Compound; Symmetry; expt.; Functional; Result
AgMoO3F; P21/m; -; hybrid DFT (HSE06); "theoretical least direct gap 3.14 eV; theoretical band gap with spin-orbit coupling 3.08 eV"
MgZn2Mn3O8; P1; -; hybrid DFT (HSE06); theoretical least direct gap 2.56 eV
LuScS2Br2; Pmm2; -; hybrid DFT (HSE06); "theoretical least direct gap 3.30 eV; theoretical band gap with spin-orbit coupling 3.13 eV"
In3Ta3O6(BO3)2; P-62m; -; DFT (r2SCAN); "theoretical least direct gap 1.84 eV; theoretical band gap with spin-orbit coupling 1.60 eV"
WO2Cl2; Pmc21; WO2Cl2 (Cc): band gap = 2.8 eV (UV-vis diffuse reflectance); r²SCAN+rVV10; "theoretical least direct gap 2.54 eV; theoretical band gap with spin-orbit coupling 2.41 eV"
NiF3; C2; -; hybrid DFT (HSE06); theoretical least direct gap 2.11 eV
Th2N2Se; P-3m1; -; hybrid DFT (HSE06); "theoretical least direct gap 2.46 eV; theoretical band gap with spin-orbit coupling 2.25 eV; theoretical least direct gap with spin-orbit coupling 2.43 eV"
Rb2Bi2O5; P1; -; hybrid DFT (HSE06); "theoretical least direct gap 3.54 eV; theoretical band gap with spin-orbit coupling 3.22 eV; theoretical least direct gap with spin-orbit coupling 3.46 eV"
Ba4AsCl5; Immm; -; hybrid DFT (HSE06); "theoretical least direct gap 2.24 eV; theoretical band gap with spin-orbit coupling 2.23 eV"
K2Ca2BiSb; P4mm; -; hybrid DFT (HSE06); "theoretical least direct gap 1.95 eV; theoretical band gap with spin-orbit coupling 1.50 eV; theoretical least direct gap with spin-orbit coupling 1.50 eV"
NaYSiO4; Pnma; -; DFT (r2SCAN); theoretical least direct gap 5.14 eV
C16H24CoKO10; R3; -; hybrid DFT (HSE06); "theoretical least direct gap 5.59 eV; theoretical band gap with spin-orbit coupling 5.54 eV"
Cs2NaFe(CN)6; P21/c; -; DFT (r2SCAN); theoretical least direct gap 0.91 eV
Cs3HI2; P-3m1; -; hybrid DFT (HSE06); "theoretical least direct gap 4.18 eV; theoretical band gap with spin-orbit coupling 4.04 eV; theoretical least direct gap with spin-orbit coupling 4.15 eV"
KLaS2; P63/mmc; KLaS2 (R-3m): optical gap = 3.82 eV (at room temperature, from the photoluminescence excitation spectrum, on a lightly Eu-doped single crystal); hybrid DFT (HSE06); "theoretical least direct gap 3.72 eV; theoretical band gap with spin-orbit coupling 3.44 eV"
NaZn(BH4)3; P21/c; -; hybrid DFT (HSE06); "theoretical least direct gap 7.34 eV; theoretical band gap with spin-orbit coupling 7.09 eV"